| formula | space group | system | method | remark | volume [Å³ per atom] | observed |
|---|---|---|---|---|---|---|
| TiMo2Cr | P4/mmm | - | r2SCAN | - | 14.6 | - |
| BaAu$_2$SiSe$_4$ | I222 | - | r2SCAN | - | 27.8 | - |
| Hf$_3$Ta$_3$Sn$_2$ | R32 | - | r2SCAN+D3(BJ)+SOC | - | 19.7 | - |
| Mn$_2$OsSn | F-43m | - | LDA | doubtful | 13.7 | - |
| SrPt5 | P6/mmm | -2.4% biaxial strain in the (10-10) plane | CHGNet 0.3.0 (machine-learned potential) | - | 19.1 | unstrained SrPt5 (P6/mmm): volume = 18.35 Å³/atom (diffraction) |
| Mg$_4$LaY | F-43m | -3% biaxial strain in the (110) plane | PET-MAD-S 1.6 (machine-learned potential) | - | 25.9 | - |
| MgZnO2 | P3m1 | 4 + 4 superlattice | PET-MAD-S 1.6 (machine-learned potential) | - | 11.8 | - |
| PbLaAuSeTe$_2$ | Cmcm | - | r2SCAN | - | 30.0 | - |
| LaCuSb | P-6m2 | - | rev-vdW-DF2 | - | 24.6 | - |
| CsAgTe | P6$_3$/mmc | - | r2SCAN | - | 37.8 | - |
| RbNaAuAs | Ama2 | - | r2SCAN+D4 | - | 28.2 | - |
| GaSCl | P2$_1$/m | - | rVV10 | - | 24.2 | - |
| ordered Cd$_{0.5}$Zn$_{0.5}$S | P6$_3$mc | - | PBEsol | - | 21.9 | - |
| WNb$_5$C$_6$ | P-6m2 | - | HSE06 | - | 11.2 | - |
| Ba$_4$MgS$_5$ | R-3m | - | LDA | - | 28.0 | - |
| AlPS2Se2 | P1 | - | PET-OMAD-S (machine-learned potential) | - | 23.8 | - |